| Formula | Symmetry | Case | Functional | Result | expt. |
|---|---|---|---|---|---|
| MnCoTe2S2 | Pm | - | AM05 | density of states N(E) averaged over approximately E_F ± 0.2 eV 0.712 states/eV per atom; spin polarisation in the vicinity of the Fermi level 19.57 %; largest local magnetic moment (spin contribution) 2.173 μB | - |
| BaPd2P2 | P4/mmm | - | DFT-LDA | density of states N(E) averaged over approximately E_F ± 0.2 eV 0.334 states/eV per atom | - |
| MoC | P63mc | - | DFT (PBE) | density of states N(E) averaged over approximately E_F ± 0.2 eV 0.414 states/eV per atom | - |
| InMgB2C2 | No. 25 | - | revTPSS | density of states N(E) averaged over approximately E_F ± 0.2 eV 0.176 states/eV per atom | - |
| ScVSn2 | Pmn21 | spins alternating (001) planes | DFT (PBEsol) | density of states N(E) averaged over approximately E_F ± 0.2 eV 0.796 states/eV per atom; largest local magnetic moment (spin contribution) 1.563 μB; total energy referenced to the ferromagnetically initialised calculation 2.75 meV per V atom | - |
| yttrium nickel borocarbide (YNi2B2C) | No. 139 | ε_biax = +2% in the (001) plane, all other strains zero | vdW-DF-cx | density of states N(E) averaged over approximately E_F ± 0.2 eV 0.479 states/eV per atom; strain energy 11.73 meV per atom; average in-plane stress (tensile positive) 7.937 GPa | - |
| VNb2GeSi5 | I4mm | - | DFT-LDA | density of states N(E) averaged over approximately E_F ± 0.2 eV 0.342 states/eV per atom | - |
| AuAg | Pm-3m | - | LAK | density of states N(E) averaged over approximately E_F ± 0.2 eV 0.249 states/eV per atom | - |
| PbSi2Ge3 | No. 156 | ε_biax = +2.25% in the (0001) plane, all other strains zero | DFT (PBEsol) | density of states N(E) averaged over approximately E_F ± 0.2 eV 0.143 states/eV per atom | - |
| Ni3Co2Fe4Mn | No. 99 | at the lattice parameters of MnFe4Pd2Ni3 | DFT (PBEsol) | density of states N(E) averaged over approximately E_F ± 0.2 eV 0.947 states/eV per atom; spin polarisation in the vicinity of the Fermi level -55.48 %; largest local magnetic moment (spin contribution) 3.279 μB | - |
| W3ZrSi4 | No. 25 | - | rSCAN | density of states N(E) averaged over approximately E_F ± 0.2 eV 0.384 states/eV per atom | - |
| MnFe2Si | Fm-3m | +2.4% uniaxial strain along [111] | DFT (PBE) | density of states N(E) averaged over approximately E_F ± 0.2 eV 1.006 states/eV per atom; Fermi-surface average of v_F 1.283 10⁵ m/s; spin polarisation in the vicinity of the Fermi level 98.20 %; largest local magnetic moment (spin contribution) 2.441 μB | - |
| AgCo | No. 187 | - | DFT-LDA | density of states N(E) averaged over approximately E_F ± 0.2 eV 1.339 states/eV per atom; Fermi-surface average of v_F 2.585 10⁵ m/s; spin polarisation in the vicinity of the Fermi level -76.32 %; largest local magnetic moment (spin contribution) 1.627 μB | - |
| CaF2-type cobalt disilicide | - | biaxial ε_∥ = -1.5%, (111) plane | DFT (PBEsol) | density of states N(E) averaged over approximately E_F ± 0.2 eV 0.331 states/eV per atom; Fermi-surface average of v_F 7.642 10⁵ m/s; strain energy 6.622 meV per atom; average in-plane stress (tensile positive) -5.549 GPa | - |
| PdTiTe4 | No. 164 | at the lattice parameters of HfPdTe4 | DFT-LDA | density of states N(E) averaged over approximately E_F ± 0.2 eV 0.543 states/eV per atom | - |
| YVO3 | Imma | - | DFT (PBE) | density of states N(E) averaged over approximately E_F ± 0.2 eV 0.531 states/eV per atom; spin polarisation in the vicinity of the Fermi level 99.96 %; largest local magnetic moment (spin contribution) 1.768 μB | YVO3 (low-temperature perovskite phase (below 75 K), Pnma): ordered moment 1.72 μB (single crystal, for V, neutron diffraction magnetic refinement) |